Simulation summary

Q: What does SevenNet-l3i5 (machine-learned potential) give for BaCaSn2O6 [Amm2]?
A: The cell volume per atom is 14.2 Å^3/atom.

Task: estimate the r2SCAN+D3(BJ) result for Ta2ZrHfSe8 [P2/m] (ε_biax = +1.5% in the (001) plane).
Answer: cell volume per atom 24.0 Å^3/atom

Task: estimate the SevenNet-l3i5 (machine-learned potential) result for AuNaC2N2 [R-3].
Answer: cell volume per atom 18.3 Å^3/atom

Task: estimate the PET-OMAD-S (machine-learned potential) result for ScLiAs2O7 [C2] (uniaxial strain ε = +2.4% along [100]).
Answer: cell volume per atom 12.8 Å^3/atom

Q: What does MS2 give for Pb4SnCGe4 [R3m]?
A: The cell volume per atom is 28.5 Å^3/atom.

Task: estimate the PBE result for ordered WGe0.5Si1.5 [Amm2] (ε_biax = +3% in the (100) plane).
Answer: cell volume per atom 14.8 Å^3/atom

Task: estimate the PBE result for Hf2PbBaO6 [P4/mmm].
Answer: cell volume per atom 14.5 Å^3/atom

Q: What does PBE+U give for Sn5Rh3Eu2 [Cmc2_1]?
A: The cell volume per atom is 22.5 Å^3/atom.

Q: What does PBE give for body-centered cubic elemental rubidium?
A: The cell volume per atom is 91.2 Å^3/atom.
When Rb (Im-3m) is measured, the volume is 88.23 Å³/atom (77 K, diffraction).

Task: estimate the rigid-ion Morse (force field) result for Ti2ZrBa3O9 [P4/mmm] (ε_biax = +0.5% in the (001) plane).
Answer: cell volume per atom 13.6 Å^3/atom

Q: What does r2SCAN give for CuAl2-type dimolybdenum boride (ε_biax = -2% in the (001) plane)?
A: The cell volume per atom is 11.9 Å^3/atom.
As measured, unstrained Mo2B (I4/mcm) has a volume of 12.15 Å³/atom (diffraction).

Task: estimate the PBEsol result for spinel Ni2ZnO4 (ε_biax = -1% in the (111) plane).
Answer: cell volume per atom 9.6 Å^3/atom

Q: What does PBE+D3(BJ) give for α-anhydrous magnesium chloride (ε_biax = +1% in the (0001) plane)?
A: The cell volume per atom is 22.4 Å^3/atom.
Experimentally, unstrained MgCl2 (R-3m) has a volume of 21.88 Å³/atom (diffraction).

Task: estimate the SevenNet-l3i5 (machine-learned potential) result for MnBaSb2 [I4/mmm] (uniaxial strain ε = +1% along [110]).
Answer: cell volume per atom 31.1 Å^3/atom
In experiments on unstrained MnBaSb2 (I4/mmm), the volume is 31.22 Å³/atom (diffraction).

Task: estimate the WC result for Na3InSe2 [Pmmm] (external pressure of 2 GPa) (remark: doubtful: the k-mesh, or the interpolation on it, may be too coarse).
Answer: cell volume per atom 28.6 Å^3/atom

Q: What does MACE-MPA-0 (machine-learned potential) give for Co4SnP [P-6m2]?
A: The cell volume per atom is 12.3 Å^3/atom.

Task: estimate the PET-OMAD-S (machine-learned potential) result for Ag3Sb [Pmm2] (ε_biax = +0.5% in the (001) plane).
Answer: cell volume per atom 18.9 Å^3/atom
In the lab, unstrained Ag3Sb (Pmm2) shows a volume of 18.69 Å³/atom (diffraction).

Q: What does GFN1-xTB (tight binding) give for 15R-carborundum [R3m]?
A: The cell volume per atom is 11.8 Å^3/atom.
Measurements on SiC (P3m1) find a volume of 10.34 Å³/atom (diffraction).

Task: estimate the LDA result for rhombohedral diantimony triselenide [R-3m].
Answer: cell volume per atom 25.4 Å^3/atom
Experiment gives Sb2Se3 (Pnma) a volume of 27.09 Å³/atom (diffraction).

Q: What does WC give for wurtzite indium monoarsenide [P6_3mc]?
A: The cell volume per atom is 28.8 Å^3/atom.
When InAs (F-43m) is measured, the volume is 27.79 Å³/atom (diffraction).

Q: What does PBEsol give for AgLiNa6S4 [C2/m] (ε_biax = -2% in the (010) plane)?
A: The cell volume per atom is 22.3 Å^3/atom.

Q: What does r2SCAN give for SnCuAg [I4mm] (external pressure of 8 GPa)?
A: The cell volume per atom is 16.5 Å^3/atom.

Task: estimate the PBE result for orthorhombic perovskite cadmium metastannate.
Answer: cell volume per atom 12.9 Å^3/atom

Q: What does GFN1-xTB (tight binding) give for zinc-blende Si0.5Ge0.5?
A: The cell volume per atom is 23.1 Å^3/atom.

Task: estimate the PBE result for ordered Zr1.5Hf1.5N4 [Imm2].
Answer: cell volume per atom 13.6 Å^3/atom

Q: What does r2SCAN give for NiSr2TeO6 [I4/m] (uniaxial strain ε = -1% along [001]) (remark: not the ground state)?
A: The cell volume per atom is 12.3 Å^3/atom.
In the lab, unstrained NiSr2TeO6 (C2/m) shows a volume of 12.34 Å³/atom (diffraction).

Q: What does PBEsol give for Al2GaInS6 [R3]?
A: The cell volume per atom is 18.4 Å^3/atom.

Q: What does PET-OMat-S+D3(BJ) (machine-learned potential) give for TiZrBa2O6 [P4/mmm] (ε_biax = -2% in the (110) plane)?
A: The cell volume per atom is 13.6 Å^3/atom.

Q: What does PET-OMat-S (machine-learned potential) give for ordered Si1.5Ge0.5C [Imm2]?
A: The cell volume per atom is 13.3 Å^3/atom.

Task: estimate the PET-OMat-S (machine-learned potential) result for Zr2Pb4Sb2O13 [Imm2] (uniaxial strain ε = -2.4% along [100]).
Answer: cell volume per atom 14.8 Å^3/atom

Q: What does PET-OMat-S (machine-learned potential) give for NiPtCoCu [Pmmm] (ε_biax = +0.75% in the (100) plane)?
A: The cell volume per atom is 12.5 Å^3/atom.

Q: What does LDA give for hexagonal trisodium antimonide [P6_3/mmc]?
A: The cell volume per atom is 27.4 Å^3/atom.
In experiments on it, the volume is 29.48 Å³/atom (diffraction).